## TlAsSe₂ (P2₁/c)
RPBE results
remark: it relaxed far from the starting structure
calculated minimum direct band gap: 1.58 eV

## Mg₃Sb₂ (P3̄m1)
r2SCAN results
calculated minimum direct band gap: 1.77 eV

## K2Hg3Sn2S8 (Aea2)
RPBE results
calculated minimum direct band gap: 1.85 eV

## double perovskite Sr₂CaWO₆ (P2₁/c), on the r2SCAN structure
G0W0@PBE results
calculated minimum direct band gap: 5.08 eV
experiment: optical gap = 3.6 eV (at room temperature, from the onset of optical absorption)